DFT results

HISS gives Mo₅Nb₂ in C2/m, No. 12 (-1.5% biaxial strain parallel to (001)) a calculated band gap of 0.00 eV. PBEsol predicts that LuLaO₃ in P3m1, No. 156 (-1.5% uniaxial deformation along [112̄0]) has a lattice constant a of 3.775 Å, a lattice constant c of 5.882 Å, a density of 8.407 g/cm³, a mean distance to the nearest neighbour of 2.267 Å, a shortest distance from O to its first shell of neighbours of 2.145 Å and a longest distance from O to its first shell of neighbours of 3.122 Å. rVV10 predicts that C4H10N2O4 in P212121 (at 4 GPa) (remark: without LO-TO splitting) has a highest zone-center phonon of 3425 cm⁻¹. SevenNet-l3i5 (machine-learned potential) gives In₃Ba₇O₂ in Cmmm, No. 65 a lowest optical phonon at the zone centre (negative if imaginary) of 28.03 cm⁻¹. PET-MAD-S 1.6 (machine-learned potential) predicts that Al₂Tl₄Ca₃ in C2/m, No. 12 has a lowest optical phonon at the zone centre (negative if imaginary) of 32.97 cm⁻¹. SevenNet-0 (machine-learned potential) predicts that Ir₂V in Cmcm, No. 63 has a shear modulus (Hill average) of 59.49 GPa, a Young's modulus (Hill average) of 167.0 GPa, a Poisson's ratio (Hill average) of 0.404, a longitudinal speed of sound in a polycrystal of 4.638 km/s, a transverse speed of sound in a polycrystal of 1.864 km/s and an elastic Debye temperature of 260.3 K. PBEsol predicts that FeNbTi₃ in C2/m, No. 12 has a density of states within about 0.2 eV of the Fermi level of 1.032 states/eV per atom. evGW0@r2SCAN predicts that Al₂MgO₄ in Cmcm, No. 63 has a calculated band gap of 8.56 eV. PBEsol gives In₂Au₄Ba₃ in C2/m, No. 12 (-2.4% uniaxial deformation along [010]) a density of states within about 0.2 eV of the Fermi level of 0.641 states/eV per atom, an energy relative to the unstrained cell of 1.349 meV/atom and a uniaxial stress, positive in tension of -0.616 GPa. HISS gives AlPt₁₂Fe₃ in P4/mmm, No. 123 a magnetic moment of 0.48 μB per atom. r²SCAN predicts that InCa₂SbO₆ in R3, No. 146 has a calculated band gap of 2.93 eV. Measurements on InCa2SbO6 (P21/c) find a band gap of 4.5 eV (powder, diffuse reflectance). PET-OMat-S (machine-learned potential) gives MgZn2SSe2 in Cmc21 a volume of 23.5 Å³ per atom.